monoclinic NiFe (C2/m, No. 12) by GGA-PBE -> magnetization M 1.62 μB per atom [experiment: NiFe (alloy, Fm-3m): saturation moment per atom = 1.64 μB (magnetic induction)]
monoclinic LiSbSe2 (P2_1/m, No. 11), (0 1 0) face, 14.4-Å-thick slab by rev-vdW-DF2 -> calculated VBM–CBM gap 0.37 eV
MnPd2Li (Fm-3m), neutral Li vacancy, 32-atom cell, from the pure elements by PET-OMat-S (machine-learned potential) -> energy of formation 1.63 eV
alpha-Ta2C (P-3m1), (10-10) surface, 8.0 Å film by rev-vdW-DF2 -> WF 3.95 eV
orthorhombic GeSiO4 (Cmmm, No. 65), Al_Ge, 1 in every 4 substituted by GGA-PBE -> length of lattice vector a 6.097 Å, lattice parameter b 6.215 Å, length of lattice vector c 2.793 Å, average bond length at the dopant site (6 nearest neighbors) 1.896 Å, relative change in volume per atom -0.535 %
TaC (F-43m), (110) surface, 3.4 Å film by revPBE -> electronic DOS in a window of about ±0.2 eV centered on the Fermi energy 1.163 states/eV per atom
BaCl2 (P-62m), (10-10) surface, 13.9 Å film by GGA-PBEsol -> γ_surf 0.29 J m⁻²
CsGaS2-mC16 (C2/c, No. 15), (1 0 0) face, 10.7-Å-thick slab by PET-OMat-S (machine-learned potential) -> γ_surf 0.17 J m⁻²